Simulation summary

As4P3Br3 in Cm; DFT (LDA); computed band gap 0.32 eV
orthorhombic cobalt ruthenium nickel silicide (CoRuNi3Si10) in Imm2, #44; GFN1-xTB (tight binding); volume per atom 14.8 Å³ per atom
monoclinic intermetallic InSn in C2/m, #12, (010) slab, 10.2 Å thick film; WC; electron work function 3.87 eV
monoclinic hafnium platinum selenide (HfPtSe4) in C2/m, #12; PBE+D3(BJ); formation energy per atom -0.81 eV atom⁻¹
trigonal manganese niobium phosphide (MnNbP2) in P-3m1, #164, (10-10) slab, 5.7 Å thick film; DFT (PBE); surface energy γ 1.38 J/m²
hexagonal lithium iodate in P6_3, #173, F_i[0], supercell of 30 atoms; HSEsol; computed width of the largest electronic gap close to EF 3.989 eV; computed HOMO-LUMO gap 0.000 eV; net spin magnetisation per cell 0.998 Bohr magnetons; maximum site-projected spin moment 0.121 Bohr magnetons [measured: undoped LiIO3 (P63): band gap = 4.37 eV (room-temperature experimental gap)]
LiBO2 in P21/c, (010) surface, 8.7 Å film; AM05; ionisation energy 6.38 eV
trigonal sodium lithium copper chloride (NaLi2Cu3Cl6) in P31m, #157; DFT (PBE) (remark: doubtful); mean high-frequency relative permittivity 3.401
ZrO2 in Pnma, (001) surface, 19.4 Å film; HSEsol; ionisation energy 7.16 eV
cubic thallium hexachlorostannate in Fm-3m, #225; RPBE; computed direct band gap 2.592 eV
In2GaAs2Sb in P3m1, (11-20) surface, 8.6 Å film; WC (remark: doubtful: it includes the strain energy of another functional's geometry); surface energy γ 0.43 J/m²
TiVSi4 in Amm2, (010) surface, 5.1 Å film; DFT (LDA); mean nearest-neighbour distance 2.443 angstrom; film thickness (nucleus to nucleus) 3.761 angstrom; separation of the closest pair of atoms 2.368 angstrom